Computed values

optB86b-vdW predicts that rhombohedral bismuth ferrite [R3c] (remark: in its own antiferromagnetic order) has a net magnetization of 0.00 μ_B/atom. Measurements on BiFeO3 (perovskite) find a saturation moment per atom of 0.01 μB (in a saturating field, 5 K, weak ferromagnetism of canted antiferromagnet, epitaxial film, SQUID magnetometry).
PBE0 predicts that rock-salt europium monoxide has a V/N of 16.8 A^3/atom. Experiment gives it a volume of 17.01 Å³/atom (diffraction).